First-principles data

Crystal; Symmetry; System; Functional; Remark; Result; observed
Be4B; P4/nmm; -; hybrid DFT (HSE06); -; bulk modulus B0 142 GPa; bulk modulus 123 GPa (298 K, adiabatic)
Ag2MoI4O14; C2/c, no. 15; -; HSE06, corrected for spin-orbit coupling; -; formation enthalpy -0.48 eV per atom; -
antifluorite Mg2Sn; Fm-3m; -; HSEsol; -; εs 22.8; static permittivity 23.75
NbBr5; P-1, no. 2; -; AM05; it relaxed far from the starting structure; cell volume per atom 115.2 Å³ per atom; volume 30.28 Å³/atom (215 K, diffraction)
LiGdF4; I4_1/a, no. 88; -; vdW-DF3-opt2; -; "elastic tensor component C33 154 GPa; elastic tensor component C44 36.6 GPa; elastic tensor component C66 24.3 GPa"; -
SrB6; Pm-3m, no. 221; -; revPBE+D3; -; a-axis lattice constant 4.161 Å; a = 4.198 Å (CaB6 type, 300 K, X-ray diffraction)
Sr2ZnSn2OS6; P-42_1m, no. 113; -; vdW-DF2; -; "a-axis lattice constant 9.934 Å; c-axis lattice parameter 6.531 Å"; a = 9.664, c = 6.33 Å (tetragonal)
Bi12TiO20; I23, no. 197; -; DFT (r2SCAN); -; "aggregate shear modulus 31.7 GPa; orientation-averaged Young's modulus 81.1 GPa; isotropic Poisson's ratio 0.279; elastic tensor component C11 127 GPa; elastic tensor component C12 28.5 GPa; elastic tensor component C13 28.5 GPa"; C11 112 GPa (295 K, piezoelectric resonance), C12 26 GPa (295 K, piezoelectric resonance)
PdCrO2 delafossite; -; -; r²SCANh; in its own antiferromagnetic order; total magnetic moment per atom 0.00 μ_B/atom; -
wulfenite (PbMoO4); -; on the r2SCAN structure; B3LYP; -; computed energy band gap 4.16 eV; -
delafossite CuGaO2; R-3m; -; PBE0; -; cell volume per atom 11.0 Å³ per atom; volume 11.32 Å³/atom (diffraction)
orthorhombic SrH2; -; -; revPBE+D3; -; formation enthalpy -0.61 eV per atom; formation enthalpy -179.9 kJ/mol (298 K)
D024 TiPd3; -; -; r²SCAN+D3; -; cell volume per atom 14.5 Å³ per atom; TiPd3 (Pm-3m): volume 13.94 Å³/atom (diffraction)
WOCl4; I4, no. 79; -; r²SCAN+D3; "D3 may have made this false; the highest polar mode's"; TO(Γ) frequency 826 cm-1; -
Sr2YTaO6; P21/c; -; DFT (PBEsol); -; εs 28.1; Sr(Y0.5Ta0.5)O3 (alloy, perovskite): static permittivity 28 (ceramic, microwave frequency)
TmNi2B2C; I4/mmm; -; vdW-DF2; -; "a-axis lattice constant 3.574 Å; c-axis lattice parameter 10.629 Å"; a = 3.49, c = 10.628 Å (5 K, 11B-enriched, neutron powder diffraction)
cubic VO; -; -; HSEsol; -; cell volume per atom 9.5 Å³ per atom; volume 8.74 Å³/atom (diffraction)
HT-LiCoO2; -; -; rVV10, Reuss's bound, as under hydrostatic pressure; -; bulk modulus B0 143 GPa; bulk modulus 149 GPa (powder, high-pressure X-ray diffraction)
MoPt2-type VPt2; Immm; -; RPBE; -; formation enthalpy -0.55 eV per atom; formation enthalpy -111.6 kJ/mol (direct synthesis calorimetry at 1473 K)
AlB2-type VB2; -; -; rVV10; -; "a-axis lattice constant 2.997 Å; c-axis lattice parameter 3.041 Å"; a = 3.001, c = 3.061 Å (AlB2 type)
spinel CoCr2O4; -; -; RPBE; -; a-axis lattice constant 8.443 Å; a = 8.32 Å (spinel)
SrIn2O4; Pnma; -; RPBE; -; computed energy band gap 1.74 eV; band gap 3.8 eV (orthorhombic, powder, UV-vis diffuse reflectance)
zinc blende CuCl; -; -; DFT (LDA); -; a-axis lattice constant 5.208 Å; a = 5.406 Å (γ, cubic, 298 K)
Pb3O4; P42/mbc; -; optB88-vdW; -; "a-axis lattice constant 8.921 Å; c-axis lattice parameter 6.740 Å"; a = 8.815, c = 6.563 Å (tetragonal)
D022 TaAl3; I4/mmm; -; BEEF-vdW; -; cell volume per atom 15.9 Å³ per atom; volume 15.75 Å³/atom (293 K, diffraction)
LiBaF3; Pm-3m; on the r2SCAN structure; r²SCAN with spin-orbit coupling, by independent particles and with the shift to HSE06's gap, at long wavelengths; -; "refraction index 1.56; optical birefringence 0.000"; refractive index 1.544 (powder, at 589 nm, grain immersion)
monoclinic ZnWO4; -; -; hybrid DFT (HSE06); -; cell volume per atom 11.0 Å³ per atom; volume 11.03 Å³/atom (diffraction)
ZnSeO3; Pbca, no. 61; -; DFT (PBEsol); -; "a-axis lattice constant 6.205 Å; length of lattice vector b 11.932 Å; c-axis lattice parameter 7.269 Å"; a = 6.225, b = 11.976, c = 7.188 Å (diffraction, on the paper's own axes)
rhombohedral B4C; -; -; DFT (PBEsol); -; εs 9.3; static permittivity 10 (rhombohedral)
hexagonal Laves phase CaMg2; -; -; SCAN; -; cell volume per atom 28.0 Å³ per atom; volume 28.74 Å³/atom (293 K, diffraction)
Mn3B4; Immm, no. 71; -; HSE06+D3; -; spin moment of manganese 2.92 μ_B; ordered moment 2.92 μB (orthorhombic, for Mn, 4.2 K, Mn I site)
B1 BaS; -; -; vdW-DF-cx; -; bulk modulus B0 47 GPa; bulk modulus 55.1 GPa (powder, isothermal, pressure derivative assumed 5.5, static compression)